DFT results

According to rev-vdW-DF2, wadeite-type K$_{2}$Si$_{4}$O$_{9}$ has a calculated band gap of 4.7 eV.
At the r2SCAN+rVV10 level, Rb$_{2}$Cu$_{2}$TiS$_{4}$ in P4$_{2}$/mcm, No. 132 shows a calculated band gap of 1.8 eV. In experiments on it, the band gap is 2.19 eV (optical absorption).
At the HISS level, Cs$_{3}$Cu$_{2}$I$_{5}$ in Pnma, No. 62 (based on the r²SCAN-rVV10 crystal structure) shows a calculated band gap of 4.3 eV. In the lab, it shows a band gap of 3.8 eV (single crystal).
At the G0W0 from HSE06 level, BaSnS2 in P21/c (on the r2SCAN+rVV10 structure) shows a calculated band gap of 2.9 eV. Experiment gives it a band gap of 2.4 eV (monoclinic).
According to r2SCANh, zircon LuVO$_{4}$ has a calculated band gap of 4.2 eV. Experimentally, it has a band gap of 3.8 eV (single crystal).
At the PBE0 level, In2Te3 in Imm2 (on the r2SCAN+rVV10 structure) shows a calculated band gap of 1.5 eV. Measurements on In2Te3 (α, F-43m) find a band gap of 1.1 eV (298 K).
According to HSE06, tetragonal CsAuBr3 perovskite in I4/mmm has a calculated band gap of 1.5 eV. In the lab, it shows an optical gap of 1.6 eV (distorted perovskite, optical reflectivity).
At the optB88-vdW level, PrLuSe3 in Cmcm (remark: 4f levels left out) shows a calculated band gap of 0.5 eV. When it is measured, the optical gap is 1.56 eV (at an unstated temperature, by diffuse reflectance).
At the PBE0 level, Sr$_{2}$SnS$_{3}$F$_{2}$ in Pnma, No. 62 shows a calculated band gap of 4.0 eV. Experimentally, Sr2SnS3F2 (orthorhombic) has a band gap of 3.06 eV.
According to PBE0, Ag$_{4}$V$_{2}$O$_{7}$ in Pbca, No. 61 (single point on the r2SCAN geometry) has a calculated band gap of 3.5 eV.
At the r2SCAN0 level, rock-salt NdN (single point on the r2SCAN geometry) (remark: 4f levels left out) shows a calculated band gap of 1.4 eV.
According to B3LYP, wakefieldite (CeVO$_{4}$) has a calculated band gap of 2.4 eV. In experiments on it, the band gap is 1.8 eV (powder, diffuse reflectance).